Simulation summary

SCAN+rVV10 predicts that cubic Ir₃Pt₄RhSc₄Zn₄ (space group P4̄3m, No. 215) has a volume of 14.9 Å³ per atom.
WC gives monoclinic BaBiO3 (space group C2/m) (+1.5% uniaxial strain along [001]) a volume of 16.9 Å³ per atom. In the lab, unstrained BaBiO3 (C2/m) shows a volume of 16.51 Å³/atom (diffraction).
r2SCAN gives trigonal Ba₃CaO₉Sn₂ (space group P3̄m1, No. 164) (-2% biaxial strain parallel to (101̄0)) a volume of 15.0 Å³ per atom.
PET-OMat-S (machine-learned potential) predicts that TaNbPt3 (space group P4mm) has a volume of 16.7 Å³ per atom.
PET-MAD-S 1.6 (machine-learned potential) predicts that CdHgZn2S4 (space group I-42m) (+1% uniaxial strain along [001]) has a volume of 22.5 Å³ per atom.
PET-OMat-S (machine-learned potential) predicts that V2CSb (space group P63/mmc) has a volume of 13.6 Å³ per atom.
r2SCAN+D3(BJ)-ATM+SOC predicts that monoclinic C₁₄H₂₄Ge₂ (space group C2/m, No. 12) has a volume of 9.8 Å³ per atom.
PBEsol gives monoclinic ordered Cs₁.₅Rb₀.₂₅K₀.₂₅AgP (space group Cm, No. 8) a volume of 32.2 Å³ per atom.
rev-vdW-DF2 gives monoclinic ordered Zr₀.₅Ti₀.₅Te₂ (space group P2/m, No. 10) (under uniaxial strain of +2% in the [001] direction) a volume of 28.4 Å³ per atom.
MACE-MPA-0 (machine-learned potential) gives orthorhombic AlCo₃Cu₂ (space group Amm2, No. 38) a volume of 11.6 Å³ per atom.
SevenNet-0+D3(BJ) (machine-learned potential) predicts that Be2CuScTe4 (space group Aem2) has a volume of 25.5 Å³ per atom.
HSE06 gives trigonal CdLi₂STe (space group P3m1, No. 156) (+3% biaxial strain parallel to (0001)) a volume of 23.2 Å³ per atom.
r2SCAN+rVV10 predicts that VSeSN3Cl2 (space group P-1) has a volume of 18.5 Å³ per atom.
PBEsol gives orthorhombic CGePb₆ (space group Cmm2, No. 35) a volume of 33.8 Å³ per atom.
r2SCAN+D3(BJ) predicts that rhombohedral ordered In₀.₂₅Ga₀.₇₅Te (space group R3m, No. 160) has a volume of 31.7 Å³ per atom.
SevenNet-0 (machine-learned potential) gives cubic Fe₂NbSi (space group Fm3̄m, No. 225) a volume of 12.3 Å³ per atom.
SevenNet-0 (machine-learned potential) gives tetragonal Ba₃O₆Tl₂ (space group I4/mmm, No. 139) a volume of 19.3 Å³ per atom.
HSE06 gives orthorhombic Ba₂BiLi₂Sb (space group Imma, No. 74) a volume of 31.7 Å³ per atom.
HSE06 gives MgIn2SiN4 (space group I-42m) (+0.8% biaxial strain in the (001) plane) a volume of 12.9 Å³ per atom.
PBEsol predicts that orthorhombic NiPtSi₄ (space group P2₁2₁2, No. 18) has a volume of 14.6 Å³ per atom.
r2SCAN predicts that Ca3Ag3SbP2 (space group P-6) has a volume of 21.6 Å³ per atom.
r2SCAN predicts that NiPbH6 (space group R-3m) (-1.2% biaxial strain in the (10-10) plane) has a volume of 9.0 Å³ per atom.
PET-OMat-S+D3(BJ) (machine-learned potential) predicts that rhombohedral ordered In₀.₇₅Ga₀.₂₅Te₀.₅Se₀.₅ (space group R3m, No. 160) (+1.2% biaxial strain parallel to (0001)) has a volume of 31.3 Å³ per atom.
PBEsol predicts that La2Sc3LuO9 (space group P3m1) has a volume of 12.8 Å³ per atom.
PBEsol predicts that cubic tungsten (W) (space group Fd3̄m, No. 227) (+2.25% biaxial strain parallel to (001)) has a volume of 16.5 Å³ per atom. Experimentally, unstrained W (Im-3m) has a volume of 15.85 Å³/atom (298 K, diffraction).
MACE-MPA-0 (machine-learned potential) gives Ti3Ru2Ga3 (space group P-62m) a volume of 15.5 Å³ per atom.
PET-OMat-S (machine-learned potential) gives Ta8Si (space group I4/mmm) a volume of 17.7 Å³ per atom.
PBEsol predicts that trigonal diiron silicide (Fe₂Si) (space group P3̄m1, No. 164) (magnetic ordering: ferromagnetic) has a volume of 10.4 Å³ per atom.
PBEsol predicts that beta-cesium lead bromide has a volume of 39.2 Å³ per atom. Experimentally, CsPbBr3 (Pnma) has a volume of 39.66 Å³/atom (293 K, diffraction).
optPBE-vdW predicts that monoclinic PSb₃Ti (space group Pm, No. 6) has a volume of 25.0 Å³ per atom.
MACE-MPA-0 (machine-learned potential) predicts that orthorhombic CaMgO₆Ti₂ (space group Pmn2₁, No. 31) has a volume of 10.9 Å³ per atom.
PBEsol predicts that rhombohedral Co₇Mn₆ (space group R3̄m, No. 166) (4 GPa) (remark: doubtful: the cells may be in different spin or electronic states, so their differences needn't come from the stated change) has a volume of 10.6 Å³ per atom.